Simulation summary

Task: estimate the DFT-r2SCAN result for hexagonal Al3Ag2Ca in P6/mmm, #191 (remark: metallic, and in good metals electrons carry most of the heat).
Answer: κ_el at room temperature from the Wiedemann–Franz relation 69 W/m-K, Pugh's ductility index (B/G) 1.49, longitudinal sound velocity 5.62 km/s, transverse elastic wave velocity v_t 3.34 km/s, mean sound velocity v_m 3.70 km/s, Debye temperature 412 K and κ_ph,min 0.96 W/m-K

Task: estimate the DFT-r2SCAN result for cubic AgPdYCa in F-43m, #216 (remark: metallic, and in good metals electrons carry most of the heat).
Answer: κ_el at room temperature from the Wiedemann–Franz relation 64 W/m-K, Pugh's ductility index (B/G) 2.60, longitudinal sound velocity 4.04 km/s, transverse elastic wave velocity v_t 2.04 km/s, mean sound velocity v_m 2.28 km/s, Debye temperature 241 K and κ_ph,min 0.57 W/m-K

Q: What does DFT-r2SCAN give for MnP-type PdSi in Pnma, #62 (remark: metallic, and in good metals electrons carry most of the heat)?
A: The κ_el at room temperature from the Wiedemann–Franz relation is 49 W/m-K, the Pugh's ductility index (B/G) is 2.45, the longitudinal sound velocity is 5.77 km/s, the transverse elastic wave velocity v_t is 2.97 km/s, the mean sound velocity v_m is 3.32 km/s, the Debye temperature is 403 K and the κ_ph,min is 1.1 W/m-K.

Task: estimate the DFT-r2SCAN result for cubic PbCdNa2 in F-43m, #216 (remark: metallic, and in good metals electrons carry most of the heat).
Answer: κ_el at room temperature from the Wiedemann–Franz relation 33 W/m-K, Pugh's ductility index (B/G) 1.79, longitudinal sound velocity 2.85 km/s, transverse elastic wave velocity v_t 1.61 km/s, mean sound velocity v_m 1.79 km/s, Debye temperature 182 K and κ_ph,min 0.39 W/m-K

Task: estimate the DFT-r2SCAN result for trigonal In2Mg2CaBa in P-3m1, #164 (remark: metallic, and in good metals electrons carry most of the heat).
Answer: κ_el at room temperature from the Wiedemann–Franz relation 18 W/m-K, Pugh's ductility index (B/G) 1.36, longitudinal sound velocity 3.98 km/s, transverse elastic wave velocity v_t 2.43 km/s, mean sound velocity v_m 2.68 km/s, Debye temperature 253 K and κ_ph,min 0.49 W/m-K

Q: What does DFT-r2SCAN give for tetragonal CuZr4Hf in P4/mmm, #123 (remark: metallic, and in good metals electrons carry most of the heat)?
A: The κ_el at room temperature from the Wiedemann–Franz relation is 10 W/m-K, the Pugh's ductility index (B/G) is 2.45, the longitudinal sound velocity is 4.44 km/s, the transverse elastic wave velocity v_t is 2.28 km/s, the mean sound velocity v_m is 2.56 km/s, the Debye temperature is 275 K and the κ_ph,min is 0.66 W/m-K.

Task: estimate the DFT-r2SCAN result for CaRu2Ge2B in P4/mmm (remark: metallic, and in good metals electrons carry most of the heat).
Answer: PBEsol Wiedemann-Franz electronic thermal conductivity κ_el at room temperature 18 W/m-K, Pugh's ductility index (B/G) 1.66, longitudinal sound velocity 6.14 km/s, transverse elastic wave velocity v_t 3.55 km/s, mean sound velocity v_m 3.94 km/s, Debye temperature 467 K and κ_ph,min 1.2 W/m-K

Q: What does DFT-r2SCAN give for orthorhombic GaPd2 in Pnma, #62 (remark: metallic, and in good metals electrons carry most of the heat)?
A: The κ_el at room temperature from the Wiedemann–Franz relation is 43 W/m-K, the Pugh's ductility index (B/G) is 3.47, the longitudinal sound velocity is 4.63 km/s, the transverse elastic wave velocity v_t is 2.11 km/s, the mean sound velocity v_m is 2.38 km/s, the Debye temperature is 290 K and the κ_ph,min is 0.83 W/m-K.

In the lab, La3Pd4Si4 (Immm) shows a Debye temperature of 280 K (polycrystal, calorimetric, normal-state heat capacity).
Task: estimate the DFT-r2SCAN result for La3Pd4Si4 in Immm (remark: metallic, and in good metals electrons carry most of the heat).
Answer: κ_el at room temperature from the Wiedemann–Franz relation 11 W/m-K, Pugh's ductility index (B/G) 2.85, longitudinal sound velocity 4.78 km/s, transverse elastic wave velocity v_t 2.34 km/s, mean sound velocity v_m 2.63 km/s, Debye temperature 286 K and κ_ph,min 0.70 W/m-K

Q: What does DFT-r2SCAN give for tetragonal In5IrLa in P4/mmm, #123 (remark: metallic, and in good metals electrons carry most of the heat)?
A: The κ_el at room temperature from the Wiedemann–Franz relation is 49 W/m-K, the Pugh's ductility index (B/G) is 1.80, the longitudinal sound velocity is 3.90 km/s, the transverse elastic wave velocity v_t is 2.20 km/s, the mean sound velocity v_m is 2.45 km/s, the Debye temperature is 252 K and the κ_ph,min is 0.55 W/m-K.

Q: What does DFT-r2SCAN give for Sc6In2O in Fm-3m (remark: metallic, and in good metals electrons carry most of the heat)?
A: The κ_el at room temperature from the Wiedemann–Franz relation is 11 W/m-K, the Pugh's ductility index (B/G) is 1.90, the longitudinal sound velocity is 5.43 km/s, the transverse elastic wave velocity v_t is 3.02 km/s, the mean sound velocity v_m is 3.37 km/s, the Debye temperature is 368 K and the κ_ph,min is 0.86 W/m-K.

Q: What does r2SCAN+rVV10 give for monoclinic Sc5SbTe5 in C2/m, #12 (remark: metallic, and in good metals electrons carry most of the heat)?
A: The κ_e at room temperature (Wiedemann–Franz, r2SCAN) is 20 W/m-K, the Pugh's ductility index (B/G) is 1.53, the longitudinal sound velocity is 4.44 km/s, the transverse elastic wave velocity v_t is 2.63 km/s, the mean sound velocity v_m is 2.91 km/s, the Debye temperature is 289 K and the κ_ph,min is 0.60 W/m-K.

Q: What does DFT-r2SCAN give for orthorhombic ZrIr2Si in Cmcm, #63 (remark: metallic, and in good metals electrons carry most of the heat)?
A: The κ_el at room temperature from the Wiedemann–Franz relation is 14 W/m-K, the Pugh's ductility index (B/G) is 2.42, the longitudinal sound velocity is 5.33 km/s, the transverse elastic wave velocity v_t is 2.75 km/s, the mean sound velocity v_m is 3.08 km/s, the Debye temperature is 368 K and the κ_ph,min is 0.97 W/m-K.

Task: estimate the DFT-r2SCAN result for RhPtSb2 in P-3m1 (remark: metallic, and in good metals electrons carry most of the heat).
Answer: κ_el at room temperature from the Wiedemann–Franz relation 35 W/m-K, Pugh's ductility index (B/G) 3.17, longitudinal sound velocity 4.32 km/s, transverse elastic wave velocity v_t 2.04 km/s, mean sound velocity v_m 2.29 km/s, Debye temperature 252 K and κ_ph,min 0.64 W/m-K

Q: What does DFT-r2SCAN give for Zr3NiN in Cmcm (remark: metallic, and in good metals electrons carry most of the heat)?
A: The κ_el at room temperature from the Wiedemann–Franz relation is 22 W/m-K, the Pugh's ductility index (B/G) is 1.94, the longitudinal sound velocity is 6.24 km/s, the transverse elastic wave velocity v_t is 3.45 km/s, the mean sound velocity v_m is 3.84 km/s, the Debye temperature is 452 K and the κ_ph,min is 1.1 W/m-K.

Task: estimate the DFT-r2SCAN result for monoclinic Bi2Ni in C2/m, #12 (remark: metallic, and in good metals electrons carry most of the heat).
Answer: κ_el at room temperature from the Wiedemann–Franz relation 21 W/m-K, Pugh's ductility index (B/G) 2.31, longitudinal sound velocity 2.50 km/s, transverse elastic wave velocity v_t 1.31 km/s, mean sound velocity v_m 1.47 km/s, Debye temperature 151 K and κ_ph,min 0.34 W/m-K